{"compound": "tetragonal YHfInAl", "space_group": "P4mm", "method": "HSE06", "calculated band gap [eV]": 0.00}
{"compound": "tetragonal Ba₂PtCuN", "space_group": "P4/mmm", "method": "vdW-DF-cx", "volume [Å³/atom]": 24.5}
{"compound": "HgGa4Bi4Te", "space_group": "R3m", "method": "PBEsol", "lowest optical phonon at the zone centre (negative if imaginary) [cm⁻¹]": 19.14}
{"compound": "SrHfO3", "space_group": "Cmcm", "method": "DD-r2SCANH", "calculated smallest direct gap [eV]": 5.922, "expt.": "SrHfO3 (Pnma): band gap 6.1 eV (film, spectroscopic ellipsometry)"}
{"compound": "HP-Bi2O3", "space_group": "P31c", "system": "+1.6% biaxial strain in the (10-10) plane, other dimensions held", "method": "CHGNet 0.3.0 (machine-learned potential)", "energy relative to the unstrained cell [meV/atom]": 1.536, "mean in-plane stress, positive in tension [GPa]": 0.757}
{"compound": "CdHg2Zn2Se5", "space_group": "Imm2", "method": "PET-OMAD-S (machine-learned potential)", "bulk modulus [GPa]": 55}
{"compound": "NaIrF6", "space_group": "R-3", "system": "+3% uniaxial strain along [1-100]", "method": "optB88-vdW", "density of states within about 0.2 eV of the Fermi level [states/eV per atom]": 0.917, "spin polarisation near the Fermi level [%]": -100, "largest spin moment on one atom [μB]": 1.242}
{"compound": "CdB2C2", "space_group": "Pnnm", "method": "PET-OMat-S (machine-learned potential)", "highest zone-centre vibration of the computed cell [cm⁻¹]": 1112}